Calculated properties

compound	symmetry	theory	remark	volume [A^3/atom]	lab value
Mn6Sn2CN	No. 12	SevenNet-l3i5 (machine-learned potential)	-	12.3	-
AgPdS$_4$	P2/c	MACE-MPA-0 (machine-learned potential)	doubtful: it relaxed to a cell whose proportions differ from the given one's by over 8%	21.0	-
Ba$_2$IrS$_6$Sr$_2$	R32	LAK	-	26.4	-
Co$_5$Ni$_3$	Cmmm	DFT-PBEsol	-	10.4	-
Ga6P5Sb	Cm	GFN1-xTB (tight binding)	-	24.4	-
HfAgAu7	Fmm2	DFT-r2SCAN	-	17.9	-
Ba5SrTa2N6	Amm2	PET-MAD-S 1.6+D3(BJ) (machine-learned potential)	-	22.2	-
Ag$_2$Br$_6$Cr	R$\bar{3}$	rev-vdW-DF2	-	26.2	-
Hf$_4$Ir$_4$Mo$_3$WZr$_4$	P$\bar{4}$3m	r²SCAN-L	-	17.9	-
NaO$_6$ScTi$_2$	R3	DFT-r2SCAN	-	10.9	-
Fe4NiPt3	I4/mmm	EAM (force field)	-	12.3	-
F$_6$HgLiRb$_2$	Fm$\bar{3}$m	DFT-r2SCAN	-	15.1	-
Bi$_2$O$_2$Se$_3$Sr$_2$	C2/m	DFT-PBEsol	-	23.9	Bi2O2Se3Sr2 (P21/c): volume = 24.33 Å³/atom (295 K, diffraction)
K$_2$S$_3$Se$_5$Sn$_4$	P1	DFT-HSE06	-	32.7	-
Al$_4$CoPt$_2$	P2/m	DFT-PBEsol	-	14.3	-
Ti4C2O	C2/m	DFT-PBEsol	-	11.1	-
clinopyroxene FeGe$_2$NaO$_6$	-	PET-OMat-S (machine-learned potential)	not the ground state	12.2	-
AlInPt$_4$Sb$_2$Ti$_4$	I$\bar{4}$	DFT-PBEsol	-	19.0	-
Al$_3$AsIn$_2$P$_4$	Imm2	DFT-r2SCAN	-	22.8	-
Au$_4$Cu$_2$Pd	P4/mmm	EAM (force field)	-	16.2	-
SrNbNO2	I4cm	DFT-HSE06	-	13.3	-
FeGa$_2$HfIr$_2$Ni$_2$	P$\bar{4}$m2	DFT-PBEsol	-	13.4	-
Nb$_5$S$_4$	I4/m	DFT-PBEsol	-	16.8	-
InPd$_3$	P6$_3$/mmc	MACE-MPA-0 (machine-learned potential)	-	16.6	-
Cu4Ge2Te5Se	P1	MACE-MPA-0 (machine-learned potential)	-	26.9	-
CrMo$_8$W$_2$	C2/m	MACE-MPA-0 (machine-learned potential)	-	15.4	-
Ba2TiS3Se	Immm	DFT-r2SCAN	-	26.7	-
cubic barium metastannate	-	vdW-DF3-opt1	-	14.2	volume = 13.87 Å³/atom (diffraction)
Cs4Au2Cu2TeSe2S	P1	PET-OMAD-S (machine-learned potential)	-	37.3	-
AcCl$_4$K	Fd$\bar{3}$m	DFT-PBEsol	-	30.3	-
PtS$_8$Sn$_2$V	Cm	r²SCAN+D3(BJ)	-	21.0	-
Li$_2$S$_4$SiZn	I$\bar{4}$	DFT-r2SCAN	-	19.4	-